Simulation summary

| Crystal | Symmetry | Case | Method | Remark | Result | lab value |
|---|---|---|---|---|---|---|
| VFeGa | I4mm | - | PET-OMat-S (machine-learned potential) | - | elastic stiffness constant C44 98.90 GPa; VRH Poisson's ratio 0.310; longitudinal sound velocity vl (polycrystalline) 5.632 km s⁻¹; S-wave velocity of the polycrystalline material 2.957 km s⁻¹; Debye temperature from elastic constants 421.1 K | - |
| BaCrF₆ | No. 166 | alternating spin-up and spin-down (10-10) planes | r²SCAN | - | net magnetic moment μ 0.00 μB per atom | - |
| TaTi₃P₂ | No. 107 | - | AM05 | doubtful: it includes the strain energy of another functional's geometry | ΔHf -1.02 eV atom⁻¹ | - |
| Ba₃Ag₂Bi₄ | No. 12 | - | GGA-PBEsol | - | K0 35 GPa | - |
| TlAlO₂ | No. 46 | - | r²SCAN | - | atomic volume 14.9 Å3/atom | TlAlO2 (R-3m): volume 14.90 Å³/atom (diffraction) |
| Mg₃S₂Te | No. 164 | - | GW (G₀W₀@HSE06) | - | calculated lowest direct band-gap energy E_dir 2.332 eV | - |
| C₅H₅N₃O | No. 2 | - | r2SCAN+D3(BJ) | - | distance from nitrogen to the furthest atom in its first coordination sphere 1.335 Å | - |
| Na₂LiRhH₆ | No. 164 | - | GGA-PBEsol | - | electron effective mass 0.56 m0 | - |
| Ti₂Co₄CuRh | No. 123 | - | r²SCAN | doubtful | atomic volume 12.2 Å3/atom | - |
| ordered GaTe₀.₂₅Se₀.₇₅ | No. 160 | - | rev-vdW-DF2 | - | ΔHf -0.50 eV atom⁻¹ | - |
| Ag₂Cr₂SnS₆ | No. 5 | - | GGA-PBEsol | - | maximum local spin moment 2.799 μB; total energy with respect to the C2/m configuration with 67% unlike-atom pairs -0.439 meV atom⁻¹ | - |
| CsCl-type neptunium monotelluride | - | - | GGA-PBEsol | - | density of states within about 0.2 eV of the Fermi energy 3.211 states/eV per atom; avg. Fermi velocity vF 1.056 10⁵ m/s; spin polarization around the Fermi energy 89.27 %; polycrystalline shear modulus in the Voigt-Reuss-Hill approximation 44.58 GPa; VRH-averaged elastic modulus E 111.9 GPa; elastic stiffness constant C11 124.8 GPa | - |
| K2NiF4-type Ba₂ZrO₄ | - | +1% [001] uniaxial strain | GGA-PBEsol | - | optical absorption threshold at 10 per micron 4.163 eV; R at 589 nm 14.98 %; 589 nm refractive index 2.263; optical constant k at λ = 589 nm 0.000; 193 nm refractive index 2.152; optical constant k at λ = 193 nm 1.118 | - |
| WMo5N3 | P3m1 | - | HSE12s | - | calculated E_gap 0.00 eV | - |
| C₆H₆Cl₆FeO₉Ru₂ | No. 2 | - | r2SCAN+rVV10 | - | maximum local spin moment 3.504 μB | - |
| carbon dioxide | No. 60 | -2.25% isotropic strain within the (100) plane | r2SCAN+D3(BJ) | - | lowest zone-centre optic mode frequency (negative when imaginary) -26.62 cm^-1 | - |